Simulation summary

We ran PBE on hexagonal Tl₃Ge (space group P6₃/mmc, no. 194) (remark: doubtful: it relaxed to a cell whose proportions differ from the given one's by over 8%) and found that its density of states within about 0.2 eV of the Fermi level is 0.483 states/eV per atom.
When hexagonal ordered W₀.₂₅Mo₀.₇₅Se₂ (space group P6̄m2, no. 187) (uniaxial strain ε = +1% along [11̄00]) is calculated with GFN1-xTB (tight binding), the volume is 19.9 Å³/atom.
When TiTeO4 (space group Cmmm) is calculated with PBEsol, the lowest optical phonon at the zone centre (negative if imaginary) is -317.1 cm⁻¹.
We ran PBE+U on orthorhombic Hf₂ZrVO₈ (space group Pmm2, no. 25) and found that its mean electron effective mass is 0.83 m_e.
When trigonal ScInGaN₃ (space group P3m1, no. 156) ([11̄00] axis strained by +2.25%, remaining dimensions unchanged) is calculated with PBE (remark: without LO-TO splitting), the highest zone-center phonon frequency is 628 cm-1.
When rhombohedral ordered Mg₀.₅Zn₀.₅O (space group R3m, no. 160) (-3% equibiaxial strain in (0001)) is calculated with HSE06@PBE, the calculated band gap is 3.40 eV. In the lab, Mg0.5Zn0.5O (alloy) shows a band gap of 4.5 eV (film).
We ran r²SCAN0 on orthorhombic Pb₃Zr₂TiO₉ (space group Amm2, no. 38) (-3% equibiaxial strain in (100)) (remark: doubtful: the step to a band edge, which was taken from another method's bands, may not hold here) and found that its calculated smallest direct gap is 5.090 eV.
We ran WC on cubic NbCo₂Ge (space group Fm3̄m, no. 225) (pressurized to 8 GPa) and found that its density of states within about 0.2 eV of the Fermi level is 1.147 states/eV per atom, its mean Fermi velocity is 1.698 10⁵ m/s, its spin polarisation near the Fermi level is -62.20 % and its largest spin moment on one atom is 0.772 μB.
When tetragonal calcium metatantalate (CaTa₂O₆) (space group P4₂/mnm, no. 136) is calculated with r2SCAN, the hole mass (harmonic mean over directions) is 2.441 m_e.
We ran PBEsol on trigonal GaY₂N₃ (space group P3m1, no. 156) (remark: without LO-TO splitting) and found that its highest zone-center phonon frequency is 659 cm-1.
When CsInOS (space group Pmm2) is calculated with PBE+D3, the calculated smallest direct gap is 0.391 eV.
When trigonal ordered In₀.₅Ga₀.₅P (space group P3m1, no. 156) is calculated with PBEsol, the calculated band gap is 0.69 eV. In experiments on In0.5Ga0.5P (phase not stated), the band gap is 1.83 eV (p-type).
We ran PBEsol on rocksalt lithium chloride (space group Fm3̄m, no. 225) (+2% equibiaxial strain in (110)) and found that its density is 2.110 g/cm³, its mean distance to the nearest neighbour is 2.543 Å, its shortest distance from Li to its first shell of neighbours is 2.543 Å, its longest distance from Li to its first shell of neighbours is 2.581 Å and its strain normal to the (110) plane is -1.028 %. Experimentally, unstrained LiCl (rock-salt, Fm-3m) has a density of 2.07 g/cm³.
We ran WC on rhombohedral ordered Ge₀.₂Si₀.₈C (space group R3m, no. 160) (remark: doubtful: it includes the strain energy of another functional's geometry) and found that its formation energy is 0.36 eV/atom.
When tetragonal Mo₃Co (space group P4/mmm, no. 123) is calculated with PET-OMat-S (machine-learned potential) (remark: without LO-TO splitting), the highest zone-center phonon frequency is 251 cm-1.
When hexagonal ZnPbSi (space group P6₃/mmc, no. 194) is calculated with LAK (remark: doubtful), the density of states within about 0.2 eV of the Fermi level is 0.465 states/eV per atom.
We ran PBE on SrCu2O3 (space group Cmmm) (remark: doubtful) and found that its lattice constant c is 3.553 Å. In the lab, it shows c = 3.493 Å (290 K, powder X-ray diffraction, on the paper's own axes).
When NbTi3O8 (space group C2/m) is calculated with PBEsol, the volume is 10.7 Å³/atom.
When tetragonal Fe₄CoMnNi₂ (space group P4/mmm, no. 123) is calculated with PW91, the net magnetic moment is 1.97 μB/atom.
We ran SevenNet-l3i5 (machine-learned potential) on tetragonal Ba₃HfO₅ (space group I4/mcm, no. 140) and found that its lowest optical phonon at the zone centre (negative if imaginary) is -114.8 cm⁻¹.
When HfMoSi4 (space group Cmme) (on the lattice of WMoSi4) is calculated with LAK (remark: doubtful), the density of states within about 0.4 eV of the Fermi level is 0.265 states/eV per atom.
When rhombohedral cadmium tin diarsenide (CdSnAs₂) (space group R3̄m, no. 166) is calculated with PBE+D3(BJ), the bulk modulus is 69 GPa.
We ran AM05 on orthorhombic Ir₂Pt₃PdSi₃ (space group Amm2, no. 38) and found that its density of states within about 0.2 eV of the Fermi level is 0.420 states/eV per atom.
We ran rev-vdW-DF2 on hexagonal B₂NAs (space group P6̄m2, no. 187) and found that its lattice constant a is 3.057 Å, its lattice constant c is 6.605 Å, its density is 3.434 g/cm³ and its mean distance to the nearest neighbour is 1.765 Å.